Calculated properties

r²SCAN predicts that BaMnCoP<sub>2</sub> (P4/mmm, No. 123) has a ΔH<sub>f</sub> of -0.9 eV atom⁻¹. r²SCAN predicts that TiAl (Pmma, No. 51) has a maximum local moment m<sub>max</sub> of 0.52 μB and a Fermi-level spin polarization magnitude of 0.0 %. GGA-PBEsol predicts that Li3Sc3Nb2C4 (R-3m) has a magnetic moment of 0.0 Bohr magnetons per atom. r²SCAN predicts that Fe<sub>4</sub>IrAl<sub>8</sub> (I4/mmm, No. 139) has a mass density of 6.43 g/cm^3, an energy relative to the most stable decomposition products of 31 meV per atom, a cohesive energy E<sub>c</sub> of 4.57 eV atom⁻¹ and a N(E<sub>F</sub>) of 0.15 per eV per atom. r²SCAN gives KSrGa2Sn2 (P63/mmc) a mean atomic volume of 31 Å3/atom. GGA-PBE predicts that BeUN<sub>2</sub> (I-42d, No. 122) has a magnetic moment of 0.5 Bohr magnetons per atom. r2SCAN+rVV10 predicts that NaTlTeCl<sub>6</sub> (P312, No. 149) has a mass density of 3.42 g/cm^3, an energy relative to the most stable decomposition products of 38 meV per atom and a cohesive energy E<sub>c</sub> of 2.72 eV atom⁻¹. HSE06+D3 predicts that LuI3 (R-3) has a calculated energy band gap of 3.7 eV. As measured, it has a band gap of 4.2 eV. GGA-PBE predicts that KAuF4 (I41/a) has a mean atomic volume of 18 Å3/atom. When KAuF4 (I4/mcm) is measured, the volume is 17.01 Å³/atom (diffraction). HSEsol predicts that MgSe (P4<sub>2</sub>/mnm, No. 136) has a magnetic moment of 0.0 Bohr magnetons per atom. r²SCAN gives TmZn<sub>3</sub> (Pnma, No. 62) (remark: 4f moments left out) a magnetic moment of 0.0 Bohr magnetons per atom. HSE gives Zn<sub>4</sub>N<sub>2</sub>ICl (Pmn2<sub>1</sub>, No. 31) a calculated energy band gap of 3.4 eV. HSE06+D3 predicts that BiPS<sub>4</sub> (P4/nbm, No. 125) has a mean atomic volume of 22 Å3/atom. Experiment gives BiPS4 (Ibca) a volume of 24.13 Å³/atom (diffraction). GGA-PBE gives YAl (Cmcm, No. 63) a maximum local moment m<sub>max</sub> of 0.07 μB, a μ<sub>0M</sub> of 0.05 T, a Fermi-level spin polarization magnitude of 17 % and an energy of the lowest non-ferromagnetic order relative to the ferromagnetic state of 1 meV per magnetic atom. r2SCAN+U predicts that MnTcBr<sub>6</sub> (P312, No. 149) has a mean atomic volume of 31 Å3/atom. r2SCAN0 gives Fr<sub>2</sub>NaLaCl<sub>6</sub> (R3, No. 146) a magnetic moment of 0.0 Bohr magnetons per atom. r²SCAN predicts that K<sub>2</sub>NiAs<sub>2</sub> (Cmcm, No. 63) has a mass density of 3.61 g/cm^3 and a cohesive energy E<sub>c</sub> of 2.95 eV atom⁻¹. PBEsol+DMFT at 600 K with a fixed double counting predicts that LuCo<sub>4</sub>In (F-43m, No. 216) (double counting: fixed, kelvin: 600) has a magnetic-ion contribution to the states at the poorer edge of the DMFT gap (0 if there is no gap or a wide band sets it) of 0.0 %. r2SCAN+U gives FeRh2BO6 (Pnma) a calculated direct band gap of 1.15 eV. r2SCAN+rVV10 gives rhombohedral BiI<sub>3</sub> (R-3, No. 148) a mass density of 5.70 g/cm^3, an energy relative to the most stable decomposition products of -146 meV per atom and a cohesive energy E<sub>c</sub> of 2.24 eV atom⁻¹. Experimentally, it has a density of 5.778 g/cm³ (trigonal, D0_5 type) and a cohesive energy of 1.62 eV per atom (heats of formation). r2SCAN+U predicts that Na<sub>2</sub>Mn<sub>3</sub>F<sub>12</sub> (Cmm2, No. 35) has a ΔH<sub>f</sub> of -2.8 eV atom⁻¹. HSE predicts that NiFeVO<sub>4</sub> (Imma, No. 74) has a calculated direct band gap of 2.21 eV and a mass density of 5.26 g/cm^3. r2SCANh predicts that CuZn2InSe4 (I-42m) has a magnetic moment of 0.0 Bohr magnetons per atom. r2SCAN+U+rVV10 predicts that Tl3CoCl5 (I4/mcm) has a ΔH<sub>f</sub> of -1.1 eV atom⁻¹. HSE predicts that Tl<sub>3</sub>ScF<sub>6</sub> (P4/mnc, No. 128) has a calculated direct band gap of 4.79 eV. r2SCAN+rVV10 predicts that Th2ScH6 (I4/mmm) has a magnetic moment of 0.0 Bohr magnetons per atom. GGA-PBE predicts that BeCO<sub>3</sub> (R-3c, No. 167) (treated as non-magnetic) has a ΔH<sub>f</sub> of -1.6 eV atom⁻¹. When BeCO3 (phase not stated) is measured, the formation enthalpy is -1025.1 kJ/mol (298.15 K). r2SCAN+D4 predicts that BF3 (P41212) has a mean atomic volume of 13 Å3/atom. Measurements on BF3 (P-1) find a volume of 14.54 Å³/atom (diffraction). r2SCAN+rVV10 gives Li<sub>2</sub>Al<sub>2</sub>SeS<sub>3</sub> (Pc, No. 7) a calculated energy band gap of 4.4 eV. r2SCAN+rVV10 gives rhombohedral GeSe a ΔH<sub>f</sub> of -0.2 eV atom⁻¹. Experimentally, GeSe (Pnma) has a formation enthalpy of -50.3 kJ/mol, or -0.261 eV/atom (298.15 K, fluorine combustion calorimetry). r2SCAN+rVV10 gives Bi<sub>2</sub>O<sub>2</sub>(SeO<sub>3</sub>) (Cmc2<sub>1</sub>, No. 36) a ΔH<sub>f</sub> of -1.2 eV atom⁻¹. In experiments on Bi2O2(SeO3) (Aem2), the formation enthalpy is -884.5 kJ/mol, or -1.146 eV/atom (polycrystal, 298.15 K, decomposition equilibrium). the Bethe-Salpeter equation (on r2SCAN's bands) gives HfW<sub>2</sub>O<sub>8</sub> (C2/c, No. 15) a lowest singlet exciton binding energy from the Bethe–Salpeter equation of 1.128 eV, a splitting between the lowest singlet and the lowest bright exciton of 90 meV, a splitting between the lowest singlet and the first non-dark singlet of 1 meV, a total oscillator strength of the first bright excitonic transition of 0.16 per nm³, an oscillator strength of the first bright exciton along its strongest polarization direction of 0.5 per nm³ and an E(S<sub>1</sub>) − E(T<sub>1</sub>) of 343.2 meV.